DFT results

DFT-PBEsol predicts that NiI3 in P321 has a volume of 29.5 Å³/atom.
DFT-r2SCAN predicts that NiHf₈Ge₃ in P422 has a volume of 18.8 Å³/atom.
PET-OMAD-S (machine-learned potential) gives ScZrZn2 in Cmcm a volume of 17.8 Å³/atom.
Experiment gives CdTm (Pm-3m) a volume of 24.21 Å³/atom (diffraction). DFT-PBEsol gives CsCl-type CdTm in Pm-3m a volume of 25.2 Å³/atom.
SevenNet-0 (machine-learned potential) predicts that NiCo₅Mn₆ in Immm has a volume of 12.3 Å³/atom.
r2SCAN+rVV10 gives CuNi₂Co in R-3m a volume of 10.7 Å³/atom.
DFT-PBEsol predicts that InLu₂F₇ in Cmmm has a volume of 16.3 Å³/atom.
r2SCAN+rVV10 gives ordered As₂Sb₂Te₀.₅Se₂.₅ in P2/m a volume of 26.0 Å³/atom.
PET-OMat-S (machine-learned potential) predicts that AlZnLa in C2/m has a volume of 23.3 Å³/atom.
MS-B86bl predicts that Ga₂BaO₄ in Fd-3m has a volume of 13.7 Å³/atom.
DFT-r2SCAN predicts that ordered ZrMoSi₀.₂₅Ge₀.₇₅ in Pm has a volume of 17.3 Å³/atom.
PET-MAD-S 1.6 (machine-learned potential) predicts that Hg₂Sr₃Ge₂ in Immm has a volume of 29.5 Å³/atom.